| compound | space group | case | method | remark | calculated band gap [eV] | experiment |
|---|---|---|---|---|---|---|
| monoclinic Ge3SSeTe | Cm, no. 8 | - | revPBE | - | 0.59 | - |
| tetragonal SnCdAu2S4 | I-42m, no. 121 | - | LDA | - | 0.00 | - |
| orthorhombic BaTiS3 (barium titanium trisulfide) | Amm2, no. 38 | - | HSE03 | doubtful: the step to a band edge, which was taken from another method's bands, may not hold here | 0.38 | BaTiS3 (hexagonal room-temperature phase, P63cm): band gap 0.3 eV (300 K, scanning tunnelling spectroscopy) |
| monoclinic VTi2HfO8 | Pm, no. 6 | +2.4% axial strain in the [100] direction | HSEsol | - | 2.72 | - |
| monoclinic GaAl2InPAs3 | Pm, no. 6 | under biaxial strain of +0.5% in the (001) plane | RPBE | - | 1.21 | - |
| rocksalt rubidium iodide | - | - | GW (G₀W₀@PBE) | - | 5.99 | band gap 6.1 eV (rocksalt) |
| orthorhombic ordered W0.25Mo0.75S2 | Pmm2, no. 25 | - | HSE06@PBE | - | 1.41 | - |
| rhombohedral ReTiS2Se2 | R3m, no. 160 | - | PBE+D3(BJ) | - | 0.00 | - |
| B2 CdAu | - | under biaxial strain of +0.8% in the (001) plane | revPBE | - | 0.00 | - |
| hexagonal WTaSe4 | P-6m2, no. 187 | +1% axial strain in the [11-20] direction | LDA | - | 0.00 | - |
| orthorhombic PbLaLiP2 | Pmmm, no. 47 | +1.5% axial strain in the [100] direction | PBE | - | 0.00 | - |
| monoclinic ordered TiS0.25Se1.75 | Pm, no. 6 | - | PBE+D3(BJ) | - | 0.00 | - |
| trigonal S (elemental sulfur) | P3121, no. 152 | under biaxial strain of +1.6% in the (11-20) plane | HSE06@PBE | - | 2.59 | unstrained S (Fddd): band gap 2.65 eV (298 K) |
| EuAl2Si2 | P-3m1 | +1.5% uniaxial strain along [0001] | PBE+U | - | 0.00 | - |
| wurtzite GaN | P63mc | +1.5% biaxial strain in the (0001) plane, other dimensions held | HSE06@PBE | - | 2.96 | unstrained GaN (wurtzite, P63mc): band gap 3.4 eV (at Γ) |
| monoclinic Mo3WS6Se2 | Pm, no. 6 | - | LDA | - | 0.70 | - |
| trigonal InAl2Ga3N6 | P31m, no. 157 | - | r2SCANh | - | 3.30 | - |
| hexagonal SnSSe | P63mc, no. 186 | - | PBE+D3(BJ) | - | 0.56 | SnSSe (alloy, P-3m1): band gap 1.59 eV (nanostructure, diffuse reflectance) |
| Al2PAs | P3m1 | - | r2SCAN | - | 2.09 | - |
| A15 IrNb3 | - | - | PBE+SOC | - | 0.00 | band gap 0 eV (A15, a metal, no gap) |
| 4H-SiC | P63mc | at 6 GPa | AM05 | - | 2.12 | SiC (4H polytype, P63mc) at ambient pressure: band gap 3.26 eV |
| monoclinic VTi2CN2 | C2/m, no. 12 | (100)-plane biaxial strain: -1.5%, cell clamped out of plane | LDA | - | 0.00 | - |
| trigonal ordered MgBr1.5I0.5 | P3m1, no. 156 | +3% axial strain in the [11-20] direction | LDA | - | 2.65 | - |
| orthorhombic Ge2N2O | Cmc21, no. 36 | - | HSE06@PBE | - | 4.29 | - |
| La3YO6 | Pm | -1.5% biaxial strain in the (001) plane | HSE06@PBE | - | 5.47 | - |
| tetragonal ordered RbCl0.8I0.2 | P4/mmm, no. 123 | at a pressure of 1.5 GPa | GW (G₀W₀@PBEsol) | - | 6.41 | - |
| tetragonal MgFe2O4 (magnesium ferrite) | I41/amd, no. 141 | uniaxial ε_[100] = -2.4%, ε⊥ = 0 | HSE06 | - | 2.73 | - |
| Li2TaNbO6 | R3 | +1.6% uniaxial strain along [0001] | HSE06@PBE | - | 5.43 | - |
| hexagonal La2Be3P4 | P-6m2, no. 187 | - | r2SCAN+D3(BJ) | - | 0.00 | - |
| rhombohedral Hf5C4N | R-3m, no. 166 | under biaxial strain of +3.6% in the (0001) plane | r2SCAN+rVV10 | - | 0.00 | - |
| trigonal Al2GaAs3 | P3m1, no. 156 | in the unit cell of GaAl2P3 | GW (G₀W₀@PBE) | - | 1.75 | - |
| monoclinic ordered Ge0.75Si0.25O2 | P2, no. 3 | sheared by +1.5% between the [001] and [010] axes | HSE06@PBE | - | 3.87 | - |